K5LiF6 (P-3m1) was studied in r²SCAN, where its theoretical band-gap energy equals 6.61 eV.

LuScO3 (Pnma) was studied in HSE03, where its theoretical band-gap energy equals 6.05 eV.

Ba2ZnTeO6 (Fm-3m) was studied in LDA, where its theoretical band-gap energy equals 1.05 eV. In experiments on Ba2ZnTeO6 (12-layer polytype, R-3m), the band gap is 3.52 eV (powder, UV-visible absorption).

GeSi3 (C2/m) was studied in HSE06@PBE, where its theoretical band-gap energy equals 1.06 eV.

Within r²SCANh, Sr2TiSnO6 (I4/m) (+1.6% uniaxial strain along [100]) is found to have a theoretical band-gap energy of 4.38 eV.

AlInGa2O6 (P-3m1) was studied in HSE06, where its theoretical band-gap energy equals 3.89 eV.

w-BN (P63mc) (+2.4% biaxial strain in the (0001) plane) was studied in GW (G0W0 from PBE), where its theoretical band-gap energy equals 6.91 eV. As measured, unstrained BN (hexagonal, P63/mmc) has a band gap of 5.8 eV (direct).

CrFeCoSi (F-43m) (at 10 GPa) was studied in GGA-PBEsol, where its theoretical band-gap energy equals 0.00 eV.

Within LDA, La2YAlO6 (P4/mmm) is found to have a theoretical band-gap energy of 1.70 eV.

Ge2Bi2Te5 (Cm) (-1.6% (001) biaxial strain) was studied in HSE06@PBE (remark: doubtful: the k-points may have missed a band edge, or a crossing of bands), where its theoretical band-gap energy equals 0.45 eV.

Pb2SSe (Pmm2) was studied in HSE06 (remark: doubtful: the step to a band edge, which was taken from another method's bands, may not hold here), where its theoretical band-gap energy equals 0.99 eV. When PbS0.5Se0.5 (alloy, Fm-3m) is measured, the band gap is 0.33 eV (300 K).

TiVP2 (Imm2) (+1.6% biaxial strain in the (010) plane) was studied in GGA-PBE, where its theoretical band-gap energy equals 0.00 eV.

Ta3Nb2Ru5 (P2/m) (+2.25% shear, axes [001] and [010]) was studied in GGA-PBE, where its theoretical band-gap energy equals 0.00 eV.

Hf5C2N3 (R-3m) (-4.5% (0001) biaxial strain) was studied in r²SCAN, where its theoretical band-gap energy equals 0.00 eV.

Within LDA, Ga3NPAs (P3m1) (using the Al3NPAs cell parameters) is found to have a theoretical band-gap energy of 0.00 eV.

Within GGA-PBEsol, MgHfTiO5 (Amm2) (-3% biaxial strain in the (100) plane, other dimensions held) is found to have a theoretical band-gap energy of 3.23 eV.

CoSiH3 (Cmcm) (at 4 GPa) was studied in LDA, where its theoretical band-gap energy equals 0.00 eV.

Within HSE06, In3GaN4 (Cc) is found to have a theoretical band-gap energy of 1.08 eV.

Within r²SCAN+rVV10, lead(II) selenide (PbSe) (Cmcm) (+2.4% uniaxial strain parallel to [100]) is found to have a theoretical band-gap energy of 1.06 eV. Experiment gives unstrained PbSe (phase not stated) a band gap of 0.27 eV (bulk).

Ga2AlN3 (P3m1) (+0.8% uniaxial strain along [0001]) was studied in PBE0@PBE, where its theoretical band-gap energy equals 4.22 eV. As measured, Ga2AlN3 (alloy, P63mc) has a band gap of 4.09 eV (film, photoluminescence peak).

La2Bi (I4/mmm) was studied in GGA-PBEsol, where its theoretical band-gap energy equals 0.00 eV.

Within HSE06@PBE, Ge3Si3N8 (Pm) (+0.8% (010) biaxial strain) is found to have a theoretical band-gap energy of 4.72 eV.

Na3OI (Pm-3m) was studied in GGA-PBE, where its theoretical band-gap energy equals 2.00 eV.

In3P2Sb (I-4m2) was studied in HSE06, where its theoretical band-gap energy equals 0.54 eV.